DFT results

tetragonal LiPN₂ (I4̄2d, no. 122), temperature: 300, doping: 19 by scattering in proportion to the density of states in r²SCAN => Seebeck coefficient with 10¹⁹ electrons per cm³ at 300 K, with scattering in proportion to the density of states -160 μV/K, Seebeck coefficient with 10¹⁹ holes per cm³ at 300 K, with scattering in proportion to the density of states 395 μV/K
monoclinic lithium beryllium bromide (LiBeBr₃) (C2/c, no. 15) by r²SCAN+rVV10 => magnetic moment 0.00 μB/atom
monoclinic potassium sodium titanium oxide (KNaTiO₃) (C2/c, no. 15) by HSE06 => electronic permittivity 2.95, lowest optical vibration at Γ 71 cm⁻¹, highest vibration at Γ, with the longitudinal shift 883 cm⁻¹
CdSe (Fm-3m) by r²SCAN+rVV10 => magnetic moment 0.00 μB/atom
AlI3 (Pnma) by r²SCAN+rVV10 => volume 40.9 Å³/atom [experimental value: AlI3 (P21/c): volume 41.17 Å³/atom (diffraction)]
RhBe3 (P63/mmc) by PBEsol => volume 9.2 Å³/atom
orthorhombic actinium tantalum oxide (AcTaO₄) (Cmc2₁, no. 36) by r2SCAN => formation energy -3.53 eV/atom
ScCoBN (P4/nmm) by r2SCAN => density 5.39 g/cm³, energy above competing phases 75 meV/atom, cohesive energy 6.09 eV/atom, states at Fermi level 0.25 per eV per atom
tetragonal lithium magnesium mercury antimonide (Li₂MgHgSb₂) (I4̄2d, no. 122) by r2SCAN => electron mass in the lightest direction 0.22 mₑ, electron mass in the heaviest direction 0.32 mₑ, density-of-states mass of the electrons 0.28 mₑ, electrons' distance to the next band at their edge 0.33 eV, electrons' least distance to the next band, among the states near their edge 0.00 eV, hole mass in the lightest direction 0.36 mₑ
NaLiAg2Te2 (Pmn21) by r²SCAN+rVV10 => volume 23.5 Å³/atom
phase III potassium nitrate by r2SCAN => density 2.17 g/cm³, energy above competing phases -143 meV/atom [experimental value: KNO3 (α, orthorhombic, G0_2, Pnma): density 2.109 g/cm³]
monoclinic PbHClF₂ (P2₁/m, no. 11) by r²SCAN+rVV10 => magnetic moment 0.00 μB/atom
trigonal TaSeS (P3̄m1, no. 164) by r²SCAN+rVV10 => formation energy -1.04 eV/atom
orthorhombic osmium germanide (Os₂Ge₃) (Pbcn, no. 60) by r2SCAN => electronic permittivity 20.80
monoclinic KNaAl₂O(BO₃)₂ (C2, no. 5) by r2SCAN => magnetic moment 0.00 μB/atom
orthorhombic Si(NH₂)₂ (Cmc2₁, no. 36) by HSE06 => theoretical least direct gap 2.32 eV
rhombohedral lithium tantalum oxide (LiTaO₂) (R3m, no. 160) by HSE06 => theoretical least direct gap 2.75 eV
tetragonal Zr-Ta-Tc compound ZrTa₂Tc₃ (P4/mmm, no. 123) by r2SCAN => magnetic moment 0.00 μB/atom
NaYCu2O4 (P4/mmm) by HSE06 => formation energy -1.76 eV/atom
cubic perovskite strontium metasilicate by r2SCAN => magnetic moment 0.00 μB/atom
cubic Sc-Ru-Ir compound Sc₂RuIr (Fm3̄m, no. 225) by linear response in r²SCAN => electron-phonon coupling λ 0.15
C14 LuMg₂ (P6₃/mmc, no. 194) by r2SCAN => magnetic moment 0.00 μB/atom
rhombohedral Ti₅AlC₃H (R3m, no. 160) by r2SCAN => theoretical band gap 0.00 eV
cubic barium bismuth tin oxide (Ba₂BiSnO₆) (Fm3̄m, no. 225) by r2SCAN => magnetic moment 0.00 μB/atom